| Compound | Symmetry | System | Functional | Remark | Result | experimental value |
|---|---|---|---|---|---|---|
| MoNbSSe3 | P3m1 | (0001)-plane biaxial strain: -1.5% | PBE+D3(BJ) | - | ε_zz (z normal to the (0001) plane) 0.496 % | - |
| KLiTa2O6 (potassium lithium tantalum oxide) | R3 | (0001)-plane biaxial strain: -1.5% | HSE06 | - | calculated lowest direct band-gap energy E_dir 4.482 eV | - |
| CoNiB | Ima2 | +1.6% biaxial strain in the (001) plane | PBEsol | - | total magnetic moment per atom 0.14 μB per atom | - |
| Re2WMoO12 (rhenium tungsten molybdenum oxide) | P4mm | (001)-plane biaxial strain: +0.8% | CHGNet 0.3.0 (machine-learned potential) | - | cell volume per atom 14.2 Å³/atom | - |
| TaWC2 (tantalum tungsten carbide) | P4/mmm | (001)-plane biaxial strain: -1.5% | PET-OMAD-S (machine-learned potential) | - | cell volume per atom 10.4 Å³/atom | - |
| In2GaAlN4 (indium gallium aluminum nitride) | P3m1 | +1% biaxial (0001) strain at constant perpendicular cell length | HSE06@PBE | - | calculated bandgap energy 1.48 eV | - |
| CdZnF4 (cadmium zinc fluoride) | - | nanosheet | PBE | doubtful | harmonic mean of the directional hole effective masses 2.231 m0 | - |
| Ca2ZnO3 (calcium zinc oxide) | Immm | - | PBE | - | cell volume per atom 12.8 Å³/atom | - |
| Ni-Cu compound NiCu3 | C2/m | - | PBEsol | - | ΔH_f 0.01 eV per atom | - |
| SbNbO4 | Cmmm | - | r2SCAN | - | cell volume per atom 13.4 Å³/atom | SbNbO4 (Pna21): volume = 13.47 Å³/atom (diffraction) |
| CO8Si3 | P3m1 | - | PBE | - | density ρ 2.017 g/cm3; average nearest-neighbor distance 1.507 Å; cell parameter a 5.067 Å; c 8.303 Å; mean bond length between the C site and its 4 nearest neighbours 1.400 Å | - |
| MgZnO2 (magnesium zinc oxide) | P3m1 | - | LDA | - | lowest zone-centre optic mode frequency (negative when imaginary) 127.5 cm^-1 | - |